Simulation summary

Compound & Symmetry & Case & Method & Remark & Highest-frequency Γ mode without LO–TO splitting [cm-1] & measured \\
\hline
Au$_{2}$Y$_{3}$ & Cmmm & - & GGA-PBEsol & without LO-TO splitting & 164 & - \\
AlGaNiAg & P4mm & - & SevenNet-l3i5 (machine-learned potential) & without LO-TO splitting & 305 & - \\
germanium dioxide & Pnma & - & r²SCAN & without LO-TO splitting & 847 & GeO2 (rutile, P42/mnm): highest zone-centre phonon 870 cm⁻¹ (B2g Raman) \\
SnIrZrLi & F-43m & - & GGA-PBEsol & without LO-TO splitting & 385 & - \\
RhIrMo$_{2}$ & P4/mmm & +2.4% biaxial strain in the (001) plane & r²SCAN & doubtful: differences from other cells or methods may come from unequal k-meshes, smearings or other settings; without LO-TO splitting & 182 & - \\
Na$_{2}$SiSO$_{6}$ & R3 & - & GGA-PBEsol & without LO-TO splitting & 888 & - \\
RuSrTeO$_{6}$ & P312 & at 10 GPa & MACE-MPA-0 (machine-learned potential) & without LO-TO splitting & 648 & - \\
Mg$_{5}$S$_{4}$Te & I-4m2 & - & GGA-PBEsol & without LO-TO splitting & 380 & - \\
orthorhombic germanium monosulfide & - & +4.5% shear strain between [010] and [100] & BEEF-vdW & without LO-TO splitting & 326 & - \\
MoW$_{3}$Se$_{8}$ & P-6m2 & on the lattice of W3MoS8 & r2SCAN+rVV10 & without LO-TO splitting & 372 & - \\
HfZrMo2Si2 & Cm & - & GGA-PBEsol & without LO-TO splitting & 415 & - \\
AlNi$_{2}$Pt & I-4m2 & - & r²SCAN & doubtful; without LO-TO splitting & 316 & - \\
Ga$_{2}$Cu$_{2}$Se$_{3}$S & C2 & at 3 GPa & r²SCAN & without LO-TO splitting & 348 & - \\
Hf3GeO8 & Pmmm & - & r²SCAN & without LO-TO splitting & 860 & - \\
L10 CoPt & P4/mmm & +2.4% uniaxial strain along [110], other dimensions held & BEEF-vdW & without LO-TO splitting & 192 & - \\
Mg$_{3}$HgTe$_{4}$ & Amm2 & -2% uniaxial strain along [001] & GGA-PBEsol & without LO-TO splitting & 275 & - \\
AgLaMg$_{2}$F$_{8}$ & I4/mmm & - & PET-MAD-S 1.6 (machine-learned potential) & without LO-TO splitting & 468 & - \\
Al$_{2}$RbCsS$_{4}$ & C2 & -2% uniaxial strain along [010] & GGA-PBEsol & without LO-TO splitting & 519 & - \\
PbB$_{2}$SnO$_{6}$ & R-3 & +2% uniaxial strain along [0001] & r²SCAN & without LO-TO splitting & 1232 & - \\
α-titanium & P6$_{3}$/mmc & +0.5% uniaxial strain along [11-20] & MEAM (force field) & without LO-TO splitting & 257 & - \\
GaPt$_{2}$Hf$_{2}$Sb & I-42d & - & PET-OMAD-S (machine-learned potential) & without LO-TO splitting & 201 & - \\
magnesium metaphosphate & C2/m & - & HSE & without LO-TO splitting & 1304 & - \\
Na$_{6}$Fr$_{2}$Te$_{3}$Se & Fmm2 & - & PET-MAD-S 1.6 (machine-learned potential) & without LO-TO splitting & 201 & - \\
PbCd$_{2}$S$_{2}$Te & I-4m2 & on the lattice of Cd2HgS2Te & GGA-PBEsol & without LO-TO splitting & 283 & - \\
MoPt2-type Pt$_{2}$V & Immm & -2.25% biaxial strain in the (010) plane & SG4 & without LO-TO splitting & 239 & - \\
TiNa$_{2}$Se$_{3}$ & Imm2 & - & GGA-PBEsol & without LO-TO splitting & 372 & - \\
CdSiCl$_{6}$ & R-3 & - & r²SCAN & without LO-TO splitting & 368 & - \\
InNa$_{4}$I$_{5}$ & Immm & on the lattice of Na4AgI5 & r²SCAN & without LO-TO splitting & 173 & - \\
BiTlF6 & R-3 & - & GGA-PBEsol & without LO-TO splitting & 503 & - \\
gallium germanium telluride & C2/m & +0.75% uniaxial strain along [100] & rVV10 & doubtful: it relaxed to a cell whose proportions differ from the given one's by over 8%; without LO-TO splitting & 267 & unstrained GaGeTe (alpha, trigonal layered, R-3m): highest zone-centre phonon 296 cm⁻¹ (300 K, Raman scattering) \\
MgGeN2 & R-3m & - & GGA-PBEsol & without LO-TO splitting & 670 & - \\
Cu2Sc2SeSTe2 & C2 & - & MACE-MPA-0+D3(BJ) (machine-learned potential) & without LO-TO splitting & 330 & - \\